Al<sub>3</sub>P<sub>2</sub>As in Imm2; r²SCAN+D3(BJ); volume: 21.1 Å^3/atom
cobalt nickel silicide (Co<sub>3</sub>NiSi<sub>4</sub>) in R3, -1.2% [0001] uniaxial strain; GFN1-xTB (tight binding); volume: 11.6 Å^3/atom
SnPbBr<sub>2</sub>I<sub>2</sub> in Pm, (001) biaxial strain, ε = +1.6%; rev-vdW-DF2; volume: 38.8 Å^3/atom
Sn2GeSi5 in Cm; r²SCAN; volume: 23.7 Å^3/atom
strontium tin oxide (SrSnO<sub>2</sub>) in R3m; GGA-PBE; volume: 19.4 Å^3/atom
Zn<sub>2</sub>SSe in R3m; PBE+D3 (remark: doubtful); volume: 20.9 Å^3/atom
Mo-Pb compound MoPb<sub>2</sub> in P6<sub>2</sub>22; GGA-PBEsol; volume: 21.5 Å^3/atom
mercury zinc selenide (HgZnSe<sub>2</sub>) in P3m1, +2% [0001] uniaxial strain; Stillinger-Weber (force field); volume: 25.5 Å^3/atom
Al2SiO5 in Cmcm; PET-OMat-S (machine-learned potential); volume: 9.5 Å^3/atom [experimental value: Al2SiO5 (P-1): volume = 9.17 Å³/atom (298 K, diffraction)]
AgNa<sub>4</sub>F<sub>3</sub>Br<sub>2</sub> in Immm, -1% [010] uniaxial strain; GGA-PBEsol; volume: 18.1 Å^3/atom
LuAl2GaO6 in R3; MACE-MPA-0 (machine-learned potential); volume: 10.1 Å^3/atom
strontium bismuth tantalum oxide (Sr<sub>2</sub>BiTaO<sub>6</sub>) in P4/mmm; PET-OMat-S (machine-learned potential); volume: 15.7 Å^3/atom